DFT results

Formula	Space group	System	lab value	Method	Remark	Calculated band gap [eV]
ordered Ba₂Sb₀.₇₅P₀.₂₅	Amm2, orthorhombic	-	-	DFT-PBEsol	-	0.00
RuCoNi2Si8	P4/mmm	-	-	hybrid DFT (HSE06)	-	0.00
Al2SeS	R3m	-	-	DFT (LDA)	-	1.11
ordered GaTe₀.₅Se₀.₅	R3m, rhombohedral	-	GaTe0.5Se0.5 (alloy, monoclinic, C2/m): band gap = 1.8 eV (nanostructure, photoluminescence)	mBEEF	-	0.96
TiNb₂ intermetallic	Fd3̄m, cubic	-	-	HISS	-	0.00
Ga₂Al₂P₃Sb	C2, monoclinic	keeping the Ga₂Al₂As₃Sb lattice	-	DFT (r2SCAN)	-	1.37
HgZn3Te3S	Cm	-	-	hybrid DFT (HSE06)	-	1.09
Al8PAs6Sb	R3m	-	-	DFT (LDA)	-	0.32
Sn5S4Te	R-3m	-	-	r2SCAN+rVV10	-	0.00
cobalt aluminum silicide (Co₂AlSi)	Immm, orthorhombic	-	-	TM	-	0.00
MgZnSe2	R3m	-1.2% biaxial strain in the (0001) plane	-	GW (G₀W₀@PBE)	-	2.94
SrScAgSe3	Cmcm	-	-	DFT-PBEsol	-	0.82
LaAu₄Sn intermetallic	P6/mmm, hexagonal	-	-	hybrid DFT (HSE06)	-	0.00
Mo₂Pt₃Ni intermetallic	P6̄m2, hexagonal	-	-	hybrid DFT (HSE06)	-	0.00
SrY2F8	C2/m	-	-	hybrid DFT (HSE06)	-	9.41
Ba4SbCl5	Immm	-	-	DFT-PBEsol	-	1.18
BeCdGe₂Bi₄	I4̄, tetragonal	-	-	HISS	-	0.00
Co₂RhAl₃ intermetallic	Cmmm, orthorhombic	keeping the Ru₂RhAl₃ lattice	-	HISS+SOC	-	0.00
ZrRu₂Zn intermetallic	P4/mmm, tetragonal	-	-	hybrid DFT (HSE06)	-	0.00
Ga₇N₂P₂As₃	R3m, rhombohedral	under biaxial strain of +1.5% in the (0001) plane, other dimensions fixed	-	r2SCAN+rVV10	-	0.00
ordered MgS₀.₅Se₀.₅	P4̄m2, tetragonal	keeping the Pt₂SSe lattice	-	rSCAN	-	0.18
CN	Pnnm, orthorhombic	under biaxial strain of +2.4% in the (010) plane, other dimensions fixed	-	mBJ	doubtful: the cell may not be fully relaxed	4.56
beryllium zinc sulfide (BeZnS₂)	P4̄m2, tetragonal	external pressure of 1.5 GPa	-	GW (G₀W₀@PBE)	-	4.23
B2CS	I-42d	-	-	DFT-PBEsol	-	1.18